Calculated properties

LaPt4Zn2Al (10-10) (space group R-3m), 6.2 Å thin film
functional: vdW-DF3-opt2
computed band-gap energy: 0.0 eV

V8Rh (space group I4/mmm), Ti_V defect (next to 8 V), on 1 of 24 sublattice sites
functional: SevenNet-l3i5 (machine-learned potential)
energy of substitution: 0.0 eV

ordered Ba0.25Sr0.75O2 (space group Pmm2)
functional: DFT-HSE06
computed band-gap energy: 4.2 eV

t-ZrO2
functional: DFT-PBEsol
remark: doubtful: two programs disagree under PBEsol
mean atomic volume: 11 A^3/atom
expt.: volume = 11.13 Å³/atom (diffraction)

ordered Hg0.5Zn0.5S0.5Se0.5 (1 1 0) (space group P222_1), 12.2 Å thin film
functional: DFT-r2SCAN
surface energy per unit area: 0.3 J/m2

OsO2Cl2 (space group I4/mmm), 2D sheet, 1-layer
functional: r²SCAN+D3(BJ)-ATM
remark: doubtful
cleavage energy E_cl: 0.2 J/m2

Cs2KMoCl6 (space group Fm-3m)
functional: DFT-HSE06
remark: doubtful
average electron effective mass: 1.87 m_0

BeCd3S4 (space group I-42m)
functional: r²SCAN+rVV10
mean atomic volume: 22 A^3/atom

Ti6Bi2N (0001) (space group P-3m1), 14.4 Å thin film
functional: DFT-HSE06
remark: doubtful: it includes the strain energy of another functional's geometry
surface energy per unit area: 1.6 J/m2

Pu2RuOsB8 (space group Amm2)
functional: PBEsol+SOC
remark: not the ground state
mean density of states in a window of roughly ±0.4 eV centred on E_F: 0.811 states/eV per atom
largest on-site spin moment: 3.902 Bohr magnetons
maximum absolute site-resolved orbital moment m_orb: 2.050 Bohr magnetons

Hf4GaSi (space group I422)
functional: DFT-r2SCAN
ΔE_f: -0.6 eV per atom

Pd8GaGe2 (0 0 1) (space group Immm), 5.8 Å thin film
functional: DFT-PBEsol
electron work function: 5.1 eV